Computed values

Crystal & Space group & System & observed & Theory & Remark & Mean atomic volume [Å^3/atom] \\
\hline
BiHgCs$_{2}$F$_{6}$ & Fm-3m & at 3 GPa & - & DFT-PBEsol & - & 20 \\
SnGeSb$_{8}$Se$_{14}$ & P2/m & - & - & DFT (LDA) & - & 25 \\
Al$_{3}$NAs$_{2}$ & I-4m2 & - & - & DFT-PBE & - & 18 \\
Cu2O & R-3m & - & Cu2O (Pn-3m): volume = 12.97 Å³/atom (diffraction) & DFT-PBEsol & - & 20 \\
beta-Fe$_{2}$PO$_{5}$ & - & -1% uniaxial strain along [110] & unstrained Fe2PO5 (I41/amd): volume = 11.08 Å³/atom (293 K, diffraction) & PET-OMat-S (machine-learned potential) & doubtful: this method may have relaxed the cell to another structure than the given one & 11 \\
tetragonal BaTiO3 & P4mm & +0.8% biaxial strain in the (110) plane & unstrained BaTiO3 (P4mm): volume = 12.86 Å³/atom (diffraction) & PET-OMat-S+D3(BJ) (machine-learned potential) & - & 13 \\
PbSiCSn & R3m & at 3 GPa & - & PET-OMat-S (machine-learned potential) & - & 20 \\
CrCaLiF$_{6}$ & P-31c & - & - & DFT-PBEsol & - & 12 \\